DFT results

| Formula | Symmetry | Case | lab value | Method | Theoretical electronic band gap [eV] |
|---|---|---|---|---|---|
| zinc telluride | - | - | band gap = 2.26 eV (bulk) | PBE+D3(BJ) | 1.3 |
| MgCdTe2 | P3m1 | (11-20) surface, 7.0 Å film | - | LDA | 2.2 |
| R-niobia | - | - | Nb2O5 (amorphous): band gap = 3.4 eV | HSE06@PBE | 4.4 |
| CoCu(112̄0) | R3̄m | 8.6 Å thick | - | AM05 | 0.0 |
| In₄PN₃ | P4̄3m | - | - | LDA | 0.0 |
| CdI2-type magnesium bromide | - | sheet, 4L | bulk MgBr2 (P-3m1): band gap = 8.2 eV | r²SCAN+D3(BJ) | 5.4 |
| indium(III) arsenide | - | (110) film, t ≈ 9 Å, outermost As atoms replaced with Sb | - | revTPSS | 0.7 |
| Mg₃Zn₂CdTe₆(101̄0) | P31m | 13.4 Å thick | - | r2SCAN | 2.4 |
| ordered CoGe₀.₅Si₀.₅(100) | C2/m | 17.3 Å thick | - | PBEsol | 0.0 |
| VTaC2 | P4/mmm | - | - | r²SCAN+SOC | 0.0 |
| CuTaS₃(001) | Pnma | 5.8 Å thick | CuTaS3 (Pnma): optical gap = 1.0 eV (roughly, at an unstated temperature, by diffuse reflectance, on a powder) | HSE06 | 1.3 |
| 4H-germanium(0001) | - | d_slab = 6.7 Å, hydrogen termination | - | HSEsol | 1.2 |